Calculated properties

| Formula | Symmetry | Case | Theory | Remark | Result | observed |
|---|---|---|---|---|---|---|
| HfZrS2Se2 | P2_1/m | freestanding sheet, 1-layer slab | r²SCAN+D3(BJ)-ATM | - | energy of cleavage 0.26 J m⁻² | - |
| Ag2CuSn | Pmmn | - | PET-OMat-S (machine-learned potential) | - | atomic volume 17.9 Å³ per atom | - |
| HfTiAuCu | P4mm | - | MACE-MPA-0 (machine-learned potential) | - | atomic volume 16.9 Å³ per atom | - |
| HfTiAg2 | P4mm | (110) surface, 7.1 Å film | PET-OMAD-S (machine-learned potential) | - | E_surf 1.71 J m⁻² | - |
| KVS2O8 | C2/m | neutral H_i, supercell size: 36 atoms | DFT-r2SCAN | - | M_tot per cell 7 μ_B; maximum local spin moment 1.935 μ_B | - |
| Ni2GaSi | P4/mmm | (110) facet, t_film = 5.9 Å | WC | - | WF 4.76 eV | - |
| YAu2Si2 | I4/mmm | In substituting for Si, 1 in 10 | DFT-HSE06 | - | density of states N(E) averaged over approximately EF ± 0.4 eV 0.221 states/eV per atom | - |
| Mg3Sc4Cu | P4/mmm | Cd_Mg (13-fold site), substituted fraction x = 1/12 | SevenNet-l3i5 (machine-learned potential) | doubtful: it relaxed to a cell whose proportions differ from the given one's by over 8% | substitution energy E_sub -0.53 eV | - |
| Li2SrGeS4 | I-42m | (100) surface, 9.8 Å film | DFT-PBEsol | - | calculated E_gap 2.38 eV | bulk Li2SrGeS4 (I-42m): band gap = 3.75 eV (powder, optical absorption edge) |
| Nb8Rh | I4/mmm | (110) facet, t_film = 20.5 Å | DFT (LDA) | - | calculated E_gap 0.00 eV | - |
| BaMg2Zn2Ge2 | R-3m | Si_Ge, substituted fraction x = 1/8 | DFT-r2SCAN | - | substitution energy E_sub 0.38 eV | - |
| RhAuGa3 | C2/m | (110) surface, 13.1 Å film | DFT-PBEsol | - | WF 4.59 eV | - |